First-principles data

[WC] Sc5IrIn4 (P4/mmm), -1% (001) biaxial strain: density of states within about 0.2 eV of the Fermi level = 0.898 states/eV per atom
[LDA] Ti2SiPTe2 (P-4m2): density of states within about 0.2 eV of the Fermi level = 0.346 states/eV per atom
[r2SCAN+SOC] Ta2Se3 (P2_1/m), under biaxial strain of +1.5% in the (100) plane, other dimensions fixed: density of states within about 0.2 eV of the Fermi level = 0.394 states/eV per atom
[PBEsol] simple hexagonal Si (P6/mmm): density of states within about 0.2 eV of the Fermi level = 0.373 states/eV per atom, mean Fermi velocity = 14.34 10⁵ m/s
[PBEsol+SOC] MnGe (P213), spins parallel: density of states within about 0.2 eV of the Fermi level = 0.664 states/eV per atom, largest spin moment on one atom = 1.999 μB, largest orbital moment on one atom, in size = 0.031 μB [measured: MnGe (B20 cubic, P213): ordered moment = 1.83 μB (for Mn, 10 K, neutron powder diffraction)]
[r²SCAN] WCo4Ir4 (Cm): density of states within about 0.2 eV of the Fermi level = 0.918 states/eV per atom, spin polarisation near the Fermi level = -41.19 %, largest spin moment on one atom = 1.887 μB
[r2SCAN+rVV10] TiFe2In (P4/mmm) (remark: doubtful): density of states within about 0.2 eV of the Fermi level = 0.709 states/eV per atom, mean Fermi velocity = 2.766 10⁵ m/s, spin polarisation near the Fermi level = -28.86 %, largest spin moment on one atom = 2.619 μB
[PBEsol] Sc2GaSb (Cmcm), -3.6% uniaxial strain along [001], other dimensions held: density of states within about 0.2 eV of the Fermi level = 0.539 states/eV per atom, energy relative to the unstrained cell = 11.26 meV/atom, uniaxial stress, positive in tension = -4.591 GPa